Simulation summary

Task: estimate the hybrid DFT (HSE06) result for the (100) surface of KMnTe2 in I-4m2 (6.4 Å film).
Answer: magnetization M 1.0 μB/atom

Q: What does DFT (PBEsol) give for a neutral Ag vacancy (site 1 of 2) in Ag2HgI4 in I-4 (35-atom cell)?
A: The computed largest gap near EF is 1.226 eV and the computed energy of the lowest unoccupied state relative to the highest occupied state is 0.000 eV.
As measured, Ag2HgI4 (I-4) has a band gap of 2.45 eV (nanostructure, diffuse reflectance).

Task: estimate the hybrid DFT (HSE06) result for the (110) surface of Cs2RbAsF6 in Fm-3m (10.0 Å film).
Answer: computed Eg 4.6 eV

Q: What does hybrid DFT (HSE06) give for the (010) surface of Sc5MoN6 in C2/m (14.0 Å film) (remark: doubtful: it includes the strain energy of another functional's geometry)?
A: The γ_surf is 2.6 J/m².

Q: What does DFT (r2SCAN) give for monoclinic Ga2O3?
A: The lattice parameter a is 12.26 angstrom, the unit-cell parameter b is 3.039 angstrom and the cell parameter along the c axis is 5.808 angstrom.
Experiment gives it a = 12.219, b = 3.04, c = 5.805 Å (monoclinic beta, ceramic, powder XRD, on the paper's own axes).

Q: What does optB86b-vdW give for a neutral Al vacancy in YbAl2 in Fd-3m (24-atom cell)?
A: The N(E) within ~0.4 eV of EF is 0.474 states/eV per atom.

Task: estimate the hybrid DFT (HSE06) result for Fe5CoNi2 in P1 (close pair).
Answer: N(E) within ~0.4 eV of EF 0.308 states/eV per atom, spin polarization P close to the Fermi level -31.64 %, net magnetic moment of the simulation cell (spin only) 36.63 μ_B and maximum local spin moment 3.151 μ_B

Q: What does DFT (PBEsol) give for the (010) surface of Tl2Cu2ZrS4 in C2/m (5.6 Å film)?
A: The EA is 3.7 eV.

Task: estimate the MACE-MPA-0 (machine-learned potential) result for Al3Cu2Rh in P4/mmm, #123.
Answer: volume per atom 13 Å^3/atom

Q: What does TASK give for InRh7 in Fm-3m, #225?
A: The N(E) within ~0.4 eV of EF is 0.987 states/eV per atom.

Q: What does HSE12s give for NiSi in Pmmn, #59?
A: The N(E) within ~0.4 eV of EF is 0.202 states/eV per atom.

Task: estimate the PET-OMat-S (machine-learned potential) result for MnRh6In5 in Cmmm.
Answer: volume per atom 17 Å^3/atom

Q: What does DFT (r2SCAN) give for Ti3GaC in C2/m?
A: The lattice parameter a is 10.66 angstrom, the unit-cell parameter b is 3.112 angstrom and the cell parameter along the c axis is 8.845 angstrom.

Task: estimate the DFT (r2SCAN) result for the (0 1 0) CsS3 surface in P-1, #2 (9.1 Å film).
Answer: γ_surf 0.1 J/m²

Q: What does DFT (r2SCAN) give for silver on the rhodium site (14-fold site) in Rh5Y2As2 in P4/mmm, #123 (1 in 20)?
A: The N(E) within ~0.4 eV of EF is 0.442 states/eV per atom.

Q: What does r2SCAN+rVV10 give for a neutral sodium vacancy (site 2 of 2) in MnNa2SiO4 in Pc, #7 (32-atom cell)?
A: The net magnetic moment of the simulation cell (spin only) is 19 μ_B and the maximum local spin moment is 4.091 μ_B.

Task: estimate the hybrid DFT (HSE06) result for Au3Ca2Sr in P4/mmm, #123.
Answer: N(E) within ~0.2 eV of EF 0.601 states/eV per atom

Q: What does vdW-DF give for PbMnSc in P-62m, #189?
A: The N(E) within ~0.4 eV of EF is 0.921 states/eV per atom, the spin polarization P close to the Fermi level is -39.91 % and the maximum local spin moment is 2.839 μ_B.

Q: What does DFT (LDA) give for the (1 1 0) Ga2CoIr surface in P4/mmm, #123 (6.3 Å film)?
A: The E_vac − EF is 5.1 eV.

Q: What does rev-vdW-DF2 give for a neutral sulfur vacancy in ordered PdTeSe0.5S0.5 in P21, #4 (24-atom cell, from the pure elements) (remark: doubtful: it includes the strain energy of another functional's geometry)?
A: The E_f is 1.8 eV.

Task: estimate the PET-OMat-S (machine-learned potential) result for bromine on the boron site in AlB2-type TaB2 in P6/mmm, #191 (1 in 16).
Answer: substitution energy 8.8 eV

Q: What does DFT (r2SCAN) give for a neutral iridium vacancy (site 1 of 3) in Ir2K3O6 in R-3, #148 (44-atom cell)?
A: The mean radial shift ⟨Δr⟩ of the defect's first neighbours (negative if inward) is 0.237 angstrom and the largest atomic shift in the host crystal is 0.306 angstrom.

Q: What does DFT (r2SCAN) give for a neutral tellurium vacancy (next to 2 Sn and 3 Y) in SnAgYTe3 in P21/m, #11 (24-atom cell, from the pure elements)?
A: The E_f is 3.0 eV.

Task: estimate the optB88-vdW result for a two-dimensional structure of ordered W0.5Mo0.5SeTe in Cm, #8 (3 layers) (remark: doubtful).
Answer: EA 3.9 eV

Q: What does DFT (PBEsol) give for platinum on the silver site in Ag2PdMg4 in R-3m, #166 (1 in 8)?
A: The N(E) within ~0.4 eV of EF is 0.335 states/eV per atom.

Task: estimate the DFT (r2SCAN) result for titanium on the indium site (next to 4 P) in ordered In0.8Al0.2P0.6Sb0.4 in I-4m2, #119 (1 in 12).
Answer: substitution energy -0.1 eV

Task: estimate the DFT (r2SCAN) result for the (11-20) surface of RuCo2Ni in R3m (3.8 Å film) (remark: doubtful).
Answer: γ_surf 2.5 J/m²

Q: What does DFT (PBEsol) give for a neutral Pt-on-Ag antisite (8-fold site) in Ag3PtF7 in Cm (33-atom cell)?
A: The net magnetic moment of the simulation cell (spin only) is 0.967 μ_B and the maximum local spin moment is 0.359 μ_B.

Q: What does DFT (PBEsol) give for HgIn4Se3 in Pmn21, #31?
A: The N(E) within ~0.4 eV of EF is 0.097 states/eV per atom.

Q: What does DFT (r2SCAN) give for the (1 0 0) RuRb2Cl5Br surface in I4mm, #107 (10.6 Å film) (remark: doubtful: the reference from which the result counts may be unsound)?
A: The γ_surf is 0.1 J/m².

Q: What does MACE-MPA-0 (machine-learned potential) give for Sb substituting for Ge in β-MoGe2 in I4/mmm (1 in 18)?
A: The substitution energy is 1.0 eV.

Task: estimate the BEEF-vdW result for a neutral Br interstitial in Cs2NaAsBr6 in Fm-3m (30-atom cell).
Answer: computed largest gap near EF 1.121 eV and computed energy of the lowest unoccupied state relative to the highest occupied state 0.607 eV